Computed values

- TiNb2MoCo8 (space group P-4m2): rev-vdW-DF2 (remark: doubtful: it includes the strain energy of another functional's geometry) ΔHf -0.18 eV per atom
- Co2NiC (space group I-42m): DFT-PBE ΔHf 0.28 eV per atom
- PbTiO3 (space group R3m): DFT-HSE06 theoretical VBM–CBM gap 3.61 eV
- HfPdSe2Te2 (space group Pm, no. 6): PBE+D3(BJ) average distance from the Pd site to its 6 nearest neighbors 2.678 Å
- BeCoCrO4 (space group Pnma): PBE+U volume per atom 8.9 Å3/atom
- Sn3GeTe4 (space group R3m, no. 160), under biaxial strain of +1.2% in the (10-10) plane: PET-OMat-S (machine-learned potential) volume per atom 32.9 Å3/atom
- Ag3In4 (space group I4/mmm, no. 139): DFT-r2SCAN a-axis length 3.356 Å, c 27.31 Å, ρ 8.452 g/cc, average nearest-neighbor distance ⟨dNN⟩ 3.007 Å, minimum first-shell coordination distance d_min of In 2.961 Å, largest In–ligand distance in the first coordination shell 3.367 Å
- In2GaYN4 (space group Pm, no. 6), -1% uniaxial strain parallel to [001]: DFT-r2SCAN largest In–ligand distance in the first coordination shell 2.181 Å, mean transverse normal strain 0.384 %
- rocksalt CdSe: DFT-PBE (remark: without LO-TO splitting) ω_max(Γ) 81 cm-1; vs experiment: CdSe (P63mc): zone-centre TO phonon = 170 cm⁻¹
- InGaSSe, two-dimensional crystal, biaxial strain ε∥ = -1%: DFT-r2SCAN theoretical minimum direct energy gap 2.406 eV
- Ca2ZrTiO6 (space group P4/mmm, no. 123): MACE-MPA-0 (machine-learned potential) (remark: without LO-TO splitting) ω_max(Γ) 811 cm-1
- α-LiH2N (space group I-4, no. 82): DFT-r2SCAN a-axis length 4.938 Å, c 10.27 Å, ρ 1.219 g/cc, average nearest-neighbor distance ⟨dNN⟩ 1.283 Å, minimum first-shell coordination distance d_min of H 1.018 Å, largest H–ligand distance in the first coordination shell 1.021 Å; vs experiment: a = 5.038, c = 10.265 Å (295 K, synchrotron X-ray powder diffraction), density = 1.178 g/cm³ (290.65 K)
- YAl4BN6 (space group P3m1), at 12 GPa: DFT-r2SCAN orientationally averaged effective hole mass (harmonic average) 1.016 m0
- SbVS4 (space group P-6m2): DFT (LDA) (remark: doubtful: it includes the strain energy of another functional's geometry) ΔHf -0.51 eV per atom
- KNbH3 (space group Pm-3m, no. 221), under biaxial strain of -1% in the (111) plane: PET-OMAD-S (machine-learned potential) min. optical phonon freq. at Γ (imag. as negative) 48.62 cm-1
- Zn5S4Te (space group I-4m2, no. 119): DFT-r2SCAN average electron effective mass 0.19 m0
- YScAlN3 (space group P3m1): PET-OMAD-S (machine-learned potential) (remark: without LO-TO splitting) ω_max(Γ) 675 cm-1
- LuTaO4 (space group P21): DFT-PBEsol (remark: doubtful) orientationally averaged effective hole mass (harmonic average) 2.207 m0
- LiFeF4 (space group P21/c): PBE+U ΔHf -2.85 eV per atom
- Ca4PBiO (space group I4mm, no. 107), (100) in-plane biaxial strain of +1%, no out-of-plane cell relaxation: HSE06@PBE theoretical minimum direct energy gap 2.034 eV
- BiSbN2F2, two-dimensional crystal, constrained to the BiAsN2F2 lattice: PBE+D3 CBM depth below vacuum 4.64 eV
- face-centered cubic Ru: DFT-PBEsol electronic DOS in a window of about ±0.2 eV centered on the Fermi energy 1.050 states/eV per atom, mean magnitude of the group velocity on the Fermi surface 6.942 10⁵ m/s, shear modulus (VRH average) 204.7 GPa, VRH Young's modulus 512.6 GPa, elastic stiffness coefficient c11 523.5 GPa, elastic stiffness coefficient c12 255.1 GPa; vs experiment: Ru (hcp, P63/mmc): shear modulus = 173 GPa, Young's modulus = 413.8 GPa
- Si2GeSn (space group Pmm2): DFT-PBE a-axis length 4.095 Å, lattice constant b 4.122 Å, c 5.859 Å, ρ 4.156 g/cc, average nearest-neighbor distance ⟨dNN⟩ 2.474 Å, minimum first-shell coordination distance d_min of Ge 2.461 Å
- SrCr7O12 (space group Im-3, no. 204): PBE+U total magnetic moment per atom 1.00 μB per atom
- CuNi (space group P-6m2, no. 187), at a pressure of 2.5 GPa: EAM (force field) volume per atom 11.3 Å3/atom
- Ba2ZrTiO6 (space group P4mm, no. 99), starting from the monoclinic Cm structure: DFT (LDA) (remark: doubtful: it includes the strain energy of another functional's geometry) relative energy vs. the P4mm polymorph -0.01 meV per atom
- MnFe2Al (space group I4/mmm, no. 139): DFT-r2SCAN total magnetic moment per atom 0.92 μB per atom; vs experiment: MnFe2Al (Fm-3m): saturation moment per atom = 0.395 μB (magnetization)
- Zn5Sn (space group R32, no. 155): DFT (LDA) volume per atom 16.2 Å3/atom
- MoReP2 (space group P-3m1, no. 164): DFT-PBE (remark: without LO-TO splitting) ω_max(Γ) 440 cm-1
- WCu (space group R-3m), -1.5% biaxial strain in the (0001) plane: EAM (force field) volume per atom 14.8 Å3/atom
- PbMgSe2 (space group P3m1, no. 156), at a pressure of 2 GPa: HSE06@PBE theoretical minimum direct energy gap 1.972 eV
- TaNbC2 (space group P-6, no. 174): DFT-PBEsol a-axis length 5.243 Å, c 6.004 Å, ρ 10.38 g/cc, average nearest-neighbor distance ⟨dNN⟩ 2.156 Å, minimum first-shell coordination distance d_min of Nb 2.153 Å, largest Nb–ligand distance in the first coordination shell 2.187 Å